Computed values

compound; symmetry; system; expt.; method; result
MgHg2; #139; -; volume = 21.60 Å³/atom (diffraction); r2SCAN; volume 21.7 Å³/atom
Fe3Ru3Al4Si6; #118; -; -; r2SCAN; "shear modulus 124 GPa; Young's modulus 307 GPa"
NdNiGe2 (110); #63; non-spin-polarized; -; r2SCAN; surface energy 1.22 J/m2
Ca3Al2TiSn2O12; #142; -; -; r2SCAN with the gap of HSE06, with independent particles; "highest principal long-wave refractive index 1.84; energy of the single oscillator that stands for its dispersion 10.6 eV"
Sb2Se; #164; -; -; Meep, on r2SCAN+rVV10; "wire-grid extinction ratio at 248 nm 20.0 dB; wire-grid transmittance at 248 nm 50 %"
CsPt9CuSiAs2; Pmma; -; -; r2SCAN; volume 18.3 Å³/atom
KUS3; #62; -; -; HSE06; "theoretical least direct gap 1.75 eV; theoretical band gap with spin-orbit coupling 1.44 eV"
Be3SiAs2Te2; #115; -; -; r2SCAN; net magnetic moment 0.00 μB/atom
NaNbSb2O6; #205; -; -; r2SCAN+U; "shear modulus 36 GPa; Young's modulus 91 GPa"
CuHgO2; P21/c; -; -; r2SCAN+U; net magnetic moment 0.00 μB/atom
LiAl3SiAs2; #156; -; -; r2SCAN; formation energy -0.44 eV/atom
NaYMg2Cd4Te8; P-3m1; -; -; r2SCAN; net magnetic moment 0.00 μB/atom